DFT results

Calculations on AgCd [Pm-3m] with PBEsol+D3(BJ) yield a mean atomic volume of 17.4 Å³/atom. In the lab, AgCd (Pm-3m) shows a volume of 18.46 Å³/atom (diffraction). With DFT (PBE), we obtain for YNbO$_{4}$ [P2/c] ((010) biaxial strain, ε = +1.5%) a maximum distance from O to its first-shell neighbors of 1.985 Å and a lattice strain perpendicular to the (010) planes of -1.494 %. Calculations on rock-salt PbSe [Fm$\bar{3}$m] ((110) biaxial strain, ε = +1.6%) with PET-OMat-S (machine-learned potential) yield a strain energy E$_{s}$ of 3.708 meV atom⁻¹ and an avg. in-plane stress (+ = tension) of 1.215 GPa. With PET-OMat-S (machine-learned potential), we obtain for WGeSiO$_{6}$ [P2] a mean atomic volume of 16.8 Å³/atom. Calculations on ordered HgS$_{0.5}$Te$_{0.5}$ [P3m1] ((0001) biaxial strain, ε = +1%) with vdW-DF yield a mean atomic volume of 33.9 Å³/atom. With HSE06@PBE, we obtain for GeSi$_{2}$N$_{4}$ [Imma] a calculated bandgap of 3.04 eV. With DFT (PBE), we obtain for RuRhAl$_{2}$ [Fm$\bar{3}$m] a mean atomic volume of 13.6 Å³/atom. With r2SCAN0, we obtain for ordered La$_{2}$Hf$_{0.5}$Ti$_{1.5}$O$_{7}$ [R$\bar{3}$m] ((0001) biaxial strain, ε = -3.6%) a calculated min. direct gap of 5.621 eV. With DFT (PBEsol), we obtain for NiAl2O4 [Fd-3m] a mean atomic volume of 9.4 Å³/atom. Calculations on MgPb$_{2}$S$_{2}$Se [Imm2] ((001) biaxial strain, ε = -1.5%) with PET-OMat-S (machine-learned potential) yield a mean atomic volume of 24.7 Å³/atom. With DFT (PBE), we obtain for NbAl$_{12}$ [Im$\bar{3}$] a mass per unit volume of 3.075 g/cm3, an average nearest-neighbor distance ⟨d$_{NN}$⟩ of 2.774 Å, an a-axis length of 7.663 Å and an average distance from the Nb site to its 12 nearest neighbors of 2.774 Å. With PBE+D3(BJ), we obtain for CeOTe [F$\bar{4}$3m] a calculated min. direct gap of 0.754 eV. With DFT-LDA, we obtain for chalcopyrite AgAlTe$_{2}$ (+3% [100] uniaxial strain) a length of lattice vector c of 11.88 Å, a mass per unit volume of 5.558 g/cm3, an average nearest-neighbor distance ⟨d$_{NN}$⟩ of 2.641 Å, a minimum first-shell distance around Ag of 2.720 Å, a maximum distance from Ag to its first-shell neighbors of 2.721 Å and an average Poisson strain of -1.178 %. In the lab, unstrained AgAlTe2 (I-42d) shows c = 11.85 Å. With PET-OMat-S (machine-learned potential), we obtain for Sr$_{4}$MoFe$_{3}$O$_{12}$ [P4/mmm] (+1.5% [100] uniaxial strain) a strain energy E$_{s}$ of 1.810 meV atom⁻¹ and a uniaxial stress (tension positive) of 3.062 GPa. Calculations on TiSiO$_{4}$ [C2] with RPBE (remark: doubtful) yield an electron band mass of 6.40 mₑ. Calculations on ordered KTa$_{0.5}$Nb$_{0.5}$O$_{3}$ [R3m] ((0001) biaxial strain, ε = +1.5%) with DFT (PBE) yield a lattice strain perpendicular to the (0001) planes of -0.698 %.